According to HSE06+D3, LaCu$_3$S$_3$ in R$\bar{3}$ has a theoretical bandgap of 2.11 eV.

According to r2SCANh, Pb$_7$PdTi$_{16}$O$_{40}$ in Amm2 has a theoretical bandgap of 2.98 eV.

According to r2SCAN+rVV10, ordered In$_{0.5}$Ga$_{0.5}$Te in R3m has a theoretical bandgap of 0.50 eV.

At the HSEsol level, Cd12Zn3InNTe15 in R3m shows a theoretical bandgap of 1.16 eV.

According to r2SCAN meta-GGA, dizirconium carbide (Zr$_2$C) in P$\bar{3}$m1 has a theoretical bandgap of 0.00 eV.

According to r2SCAN+rVV10, MgSb2O6 in P42/mnm has a theoretical bandgap of 2.16 eV. Experiment gives it an optical gap of 4.05 eV (the middle of three measurements from 3.86 to 4.3 eV, at an unstated temperature).

At the HSE06 hybrid DFT level, LiBa$_2$Mg$_2$Al$_5$N$_8$ in P$\bar{1}$ shows a theoretical bandgap of 3.58 eV.

According to HSE06 hybrid DFT, V$_3$Ni$_{10}$Zn in C2/m has a theoretical bandgap of 0.00 eV.

According to HSE06 hybrid DFT, WBeSi10C12 in P-42m has a theoretical bandgap of 2.29 eV.

According to r2SCAN meta-GGA, ScHf$_2$TaC$_4$ in R$\bar{3}$m has a theoretical bandgap of 0.00 eV.

According to HSE06 hybrid DFT, alpha-samarium molybdate (remark: 4f levels left out) has a theoretical bandgap of 5.04 eV.

At the DD-r2SCANH with spin-orbit coupling level, Li$_3$CdSbO$_5$ in P$\bar{1}$ shows a theoretical bandgap of 4.99 eV.

At the r2SCAN+rVV10 level, RbHf$_2$Ta$_5$Bi in P4/nmm (NSP calculation) shows a theoretical bandgap of 0.00 eV.

At the r2SCAN meta-GGA level, Li8Ti12B32I in R-3m shows a theoretical bandgap of 0.00 eV.

At the r2SCAN+rVV10 level, Sr8O7 in Fm-3m shows a theoretical bandgap of 0.44 eV.

At the r2SCAN meta-GGA level, Os$_2$B$_3$ in P6$_3$/mmc shows a theoretical bandgap of 0.00 eV.

At the HSE06 hybrid DFT level, Cs$_2$Mg$_2$(SO$_4$)$_3$ in P2$_1$3 shows a theoretical bandgap of 7.90 eV.

According to r2SCANh, TlLu$_{15}$Bi$_{16}$O$_{48}$ in R3 has a theoretical bandgap of 3.81 eV.

According to r2SCAN meta-GGA, Ti$_{20}$SbS$_{36}$ in P$\bar{3}$m1 has a theoretical bandgap of 0.00 eV.

According to r2SCAN meta-GGA, MgCoGaO4 in Imma has a theoretical bandgap of 1.76 eV.

According to HSE06 hybrid DFT, Mg$_3$Pd$_{20}$Si$_6$ in F$\bar{4}$3m has a theoretical bandgap of 0.00 eV.

According to GW (G0W0@r2SCAN), ordered Na$_{0.5}$Li$_{0.5}$NbTe$_2$ in P$\bar{3}$m1 (start: r²SCAN) has a theoretical bandgap of 0.83 eV.

According to HSEsol, ZrIr$_2$Zn in P4/mmm has a theoretical bandgap of 0.00 eV.

According to HSE06 hybrid DFT, Al$_{38}$VN$_{39}$ in P31m has a theoretical bandgap of 3.15 eV.

According to DD-r2SCANH with spin-orbit coupling, CsScW$_2$O$_8$ in P$\bar{3}$m1 has a theoretical bandgap of 7.78 eV.

At the r2SCAN meta-GGA level, Y$_2$ScSiC in Cmcm shows a theoretical bandgap of 0.00 eV.

According to HSE06 hybrid DFT, TaVO$_5$ in Pnma has a theoretical bandgap of 3.55 eV.

At the r2SCAN meta-GGA level, Cs$_5$Rb$_{10}$Cu$_{15}$SbO$_4$(AsO$_4$)$_9$ in Cm shows a theoretical bandgap of 0.92 eV.

According to r2SCAN meta-GGA, LaTh2Sc in P4/mmm has a theoretical bandgap of 0.00 eV.

According to TASK, KBaScMoO$_6$ in P4$_2$/mmc has a theoretical bandgap of 2.39 eV.

At the DD-r2SCANH with spin-orbit coupling level, RuTeSe in Pbca shows a theoretical bandgap of 1.18 eV.

According to r2SCAN meta-GGA, Mg3In28CrN32 in P3m1 has a theoretical bandgap of 0.46 eV.